DFT results

When cubic RuCaO3 [No. 221] (on the lattice of SrRuO3) is calculated with HSE06, the largest spin moment on one atom is 1.126 μB. We ran HSE06 on an atomically thin sheet of CoBr2 and found that its largest spin moment on one atom is 2.652 μB. When spinel Rh2CoO4 is calculated with PBEsol, the largest spin moment on one atom is 2.285 μB. In experiments on Rh2CoO4 (Fd-3m), the ordered moment is 3.11 μB (cubic spinel, for Co, 4 K, neutron powder diffraction). We ran PBE on InNiFeLa2 [No. 55] and found that its largest spin moment on one atom is 1.940 μB.